HfZrTaSe6 (Cm), isolated sheet, 2 ML; DFT (LDA); work function 5.3 eV
ordered Zr0.25Hf0.25Ti0.5O2 (P-1); SCAN (remark: doubtful: it includes the strain energy of another functional's geometry); energy of mixing from ZrTi3O8 and ZrHf3O8 in the C2/m structure 5.560 meV/atom
ordered CdS0.6Se0.4 (Cm), neutral Cd-on-Se antisite defect (site 1 of 2), calculated in a cell of 30 atoms; PBEsol+D3(BJ); largest spin moment on one atom 0.000 μB
MoSSe (Imm2), isolated sheet, 2 ML; PBE+D3(BJ); calculated band gap 1.1 eV [expt.: MoSSe (P3m1): optical gap 1.68 eV (film, 1 layer, photoluminescence)]
delafossite CuInO2, neutral O monovacancy, calculated in a cell of 28 atoms; DFT-HSE06; calculated widest gap near the Fermi level 2.434 eV; calculated gap between filled and empty levels 2.434 eV
ordered Hf0.25Ti0.75O2 (Cm), substitutional Nb on the Ti site (site 1 of 3), x_Nb = 11.1%; DFT-PBE; lattice constant a 10.67 Å; lattice constant b 3.896 Å; lattice constant c 7.735 Å; mean distance from the doped site to its 6 nearest neighbours 1.995 Å; change in volume per atom 1.111 %
K4CdP2 (R-3m); PBE0; calculated widest gap near the Fermi level 2.188 eV; calculated gap between filled and empty levels 2.188 eV
SnGe5Si2 (P3m1), Sb substituting for Sn, 1 in 4; GFN1-xTB (tight binding); density of states within about 0.4 eV of the Fermi level 0.204 states/eV per atom
MoWTe4 (C2/m), sheet, 2 layers; PBE0@PBE; electron affinity 3.1 eV
In5GaN6 (P3m1), neutral N vacancy (site 1 of 6), 36-atom cell; PBE+D3; calculated widest gap near the Fermi level 0.245 eV; calculated gap between filled and empty levels 0.000 eV
ScAlO3 (R3c), (11-20) face, thickness t = 5.1 Å; DFT-PBEsol; mean distance to the nearest neighbour 1.877 Å; distance between the film's outermost nuclei 4.150 Å; shortest distance between two atoms 1.784 Å
ordered W0.5Mo0.5Si2 (C2/m); DFT-PBEsol; energy of formation -0.5 eV per atom
Ca3SnH2 (Cmcm), (110) face, thickness t = 13.8 Å; DFT-PBEsol; ionization potential 2.9 eV
In2Ga2SSe3 (P3m1); PBE+D3(BJ); volume 26 Å³ per atom
GeS, substitutional P on the S site in a sheet, on 1 of 16 sublattice sites; DFT-PBEsol (remark: doubtful); net spin moment of the cell 0.492 μB; largest spin moment on one atom 0.042 μB
ordered In0.5Al0.5P0.5As0.5 (P3m1); DFT-PBE; lattice constant a 4.108 Å; lattice constant c 6.792 Å
CuSnO2 (P4mm), sheet, 2 layers; PBE+D3(BJ) (remark: doubtful); work function 5.1 eV
chalcopyrite CuAlS2, neutral S monovacancy, 32-atom supercell, referenced to the pure elements; DFT-PBEsol; defect formation energy 3.5 eV
ordered SnS1.75Se0.25 (R3m), neutral S monovacancy (site 3 of 3), calculated in a cell of 24 atoms; DFT-HSE06; calculated widest gap near the Fermi level 0.760 eV; calculated gap between filled and empty levels 0.760 eV
TiAl3O6 (R3), neutral Al vacancy (site 3 of 3), 40-atom cell; r²SCAN+D3(BJ) (remark: doubtful); density of states within about 0.4 eV of the Fermi level 0.132 states/eV per atom; spin polarisation near the Fermi level 90.14 %
SnGeSi4O12 (C2); MACE-MPA-0 (machine-learned potential); elastic Debye temperature 421.2 K
4H-SiC, substitutional N on the C site (site 2 of 2), on 1 of 16 sublattice sites; DFT-PBE (remark: doubtful); net spin moment of the cell 0.172 μB; largest spin moment on one atom 0.010 μB
Pt3CuAl4 (R3), neutral Cu monovacancy, calculated in a cell of 32 atoms; DFT-PBE (remark: doubtful); density of states within about 0.4 eV of the Fermi level 0.186 states/eV per atom
ordered In0.5Ga0.25Al0.25N (R3m), (11-20) face, thickness t = 5.0 Å; DFT-PBE; ionization potential 5.0 eV